ReSTe (space group P3m1, trigonal) by DFT-LDA => calculated band gap 0.0 eV
Hf2SnSrO6 (space group P4/mmm, tetragonal) by WC (remark: doubtful) => calculated band gap 0.0 eV
YIn3Sc4N8 (space group Pm, monoclinic), biaxial ε∥ = +1.6%, (001) plane by revTPSS => calculated band gap 1.0 eV
Na3Bi2 (space group C2/c) by GGA-PBEsol => calculated band gap 0.0 eV
Nb4CrN5 (space group C2/m) by HSE => calculated band gap 0.0 eV
GeSi2N4 (space group Imma, orthorhombic), biaxial ε∥ = -0.8%, (001) plane by GGA-PBEsol => calculated band gap 1.9 eV
CuAlF4 (space group Cmmm), at 1 GPa by GGA-PBEsol => calculated band gap 0.5 eV
RuFe7 (space group P-6m2, hexagonal) by SCAN => calculated band gap 0.0 eV
HgGeSe3, sheet by GGA-PBEsol => calculated band gap 0.0 eV
HfSSe (space group P2/m, monoclinic), +0.5% strain applied along the [001] axis by GW (G₀W₀@LDA) => calculated band gap 0.9 eV
Al2NP (space group P3m1, trigonal) by HSEsol => calculated band gap 0.2 eV
Ge2HfN4 (space group Cc, monoclinic), biaxial ε∥ = +1%, (100) plane by B3LYP => calculated band gap 3.0 eV
LaHf3Bi5 (space group P-62m) by GGA-PBE => calculated band gap 0.0 eV
PbFCl-type BaFI by GGA-PBEsol => calculated band gap 3.7 eV
CdZn3S3Se (space group Cm), +1.6% biaxial strain in the (001) plane, other dimensions held by PBE0@PBE => calculated band gap 3.1 eV
HgCdSe2 (space group P3m1), +1.5% shear strain between [1-100] and [0001] by PBE0 => calculated band gap 1.0 eV
CaMn3V4O12 (space group Im-3) by DFT-LDA => calculated band gap 0.0 eV
pyrochlore Nb2Pb2O7, biaxial ε∥ = -1.6%, (001) plane by HSE06@PBE => calculated band gap 2.4 eV
TaV2W3 (space group Cmmm), +0.75% uniaxial strain along [100] by DFT-LDA => calculated band gap 0.0 eV
ZnMgSrN2 (space group P2/c, monoclinic) by r²SCAN => calculated band gap 1.4 eV
ordered Mg0.5Zn0.5O (space group R-3m, rhombohedral), biaxial ε∥ = -4.5%, (0001) plane by HSE06@PBE => calculated band gap 4.7 eV [expt.: Mg0.5Zn0.5O (alloy, P63mc): band gap 4.5 eV (film)]
RuSr2O2S2 (space group Imm2, orthorhombic), biaxial ε∥ = -1%, (001) plane by r²SCAN => calculated band gap 0.0 eV
α-germanium telluride, biaxial ε∥ = -1%, (11-20) plane by GGA-PBE => calculated band gap 0.5 eV [expt.: unstrained GeTe (distorted rock salt, R3m): band gap 0.6 eV]
geikielite (magnesium titanate), at 9 GPa by r2SCAN+rVV10 => calculated band gap 4.2 eV [expt.: MgTiO3 (geikielite, R-3) at ambient pressure: band gap 3.7 eV]
Sc4YN5 (space group C2/m, monoclinic), biaxial ε∥ = -2%, (001) plane by PBE0 => calculated band gap 1.5 eV
AuYK2Cl6 (space group Fm-3m, cubic) by WC => calculated band gap 2.3 eV
La2MoN2O2 (space group P-6m2), at 10 GPa by HSE06+D3(BJ) => calculated band gap 0.0 eV
cadmium phosphide (Cd3P2) (space group P-3m1, trigonal) by r2SCAN+D3(BJ) => calculated band gap 0.0 eV [expt.: Cd3P2 (P42/nmc): band gap 0.5 eV]
SnAuZnLi (space group F-43m, cubic), at 6 GPa by r2SCAN+SOC => calculated band gap 0.0 eV
bismuth antimonate (BiSbO4) (space group Cmmm, orthorhombic) by PBE0@PBE => calculated band gap 2.5 eV
silica (SiO2) (space group Pna2_1, orthorhombic), under uniaxial strain of +3.6% in the [010] direction, other dimensions fixed by HSE06@PBE => calculated band gap 7.4 eV [expt.: unstrained SiO2 (amorphous, fused silica): band gap 9.0 eV (298 K)]
AlSc2N3 (space group C2/m, monoclinic), C2/m ordering, 39% unlike pairs by RPBE => calculated band gap 0.4 eV